r²SCAN run on Co₂Ni₃B₄ [Immm] finished: bulk modulus B_0 = 242 GPa
r²SCAN run on Mg₃Au₂Bi [P4/mmm] finished: r2SCAN resistivity of a square wire of width 8 nm at 300 K = 17.2 micro-ohm cm
r²SCAN run on LaAlSi [I4₁md] finished: theoretical density = 4.68 g cm⁻³, ΔE vs. competing phases = -56 meV/atom, E_coh per atom = 4.81 eV per atom, total DOS at the Fermi energy = 0.11 per eV per atom
HSE06 run on Pb2O(SeO4) [C2/m] finished: enthalpy of formation = -0.99 eV per atom
r²SCAN run on TlCaI₃ [Cmcm] finished: CBM effective mass = 0.57 m_e
DD-RSH-CAM with spin-orbit coupling run on ordered In₀.₅Ga₀.₅N [Pna2₁] finished: calculated E_g = 1.87 eV [expt.: In0.5Ga0.5N (alloy, wurtzite, P63mc): band gap 1.75 eV (film, 295 K, optical absorption)]
HSE06+D3 run on NaLiTe [Pnma] finished: total magnetic moment per atom = 0.00 μB per atom
r²SCAN run on Tm3ScNi8Sn4 [Pm-3m] finished: enthalpy of formation = -0.51 eV per atom
r2SCAN, of the electrons alone, at long wavelengths run on Cu2ZnTiS4 [I-4] finished: Δn = 0.029, refractive index n = 3.228
r²SCAN run on LuFeSn [F-43m] finished: total magnetic moment per atom = 0.00 μB per atom
PET-OMAD, anharmonic (SCPH), static frequency at 300 K, on a structure that the potential relaxed and DFT didn't run on Ti₃PdPt₂Ge₃ [P3m1], temperature: 300 finished: static SCPH frequency of the lowest zone-center optical mode at 300 K using an MLIP = 63 cm⁻¹
r2SCAN+rVV10 run on InSbTe3 [P3m1] finished: average volume per atom = 32.3 Å3/atom